First-principles data

| Compound | Symmetry | System | experiment | Functional | Volume [Å³/atom] |
|---|---|---|---|---|---|
| GaIn3S4 | Cmmm | - | - | PET-MAD-S 1.6 (machine-learned potential) | 21.9 |
| hafnium dioxide | Pca21 | - | HfO2 (P21/c): volume = 11.53 Å³/atom (diffraction) | optB88-vdW | 11.3 |
| C6Si5Sn | P3m1 | uniaxial strain ε = +3% along [0001] | - | MACE-MPA-0 (machine-learned potential) | 11.7 |
| antiperovskite InNSc3 | Pm-3m | +0.5% (001) biaxial strain | unstrained InNSc3 (Pm-3m): volume = 17.60 Å³/atom (diffraction) | DFT-PBEsol | 17.4 |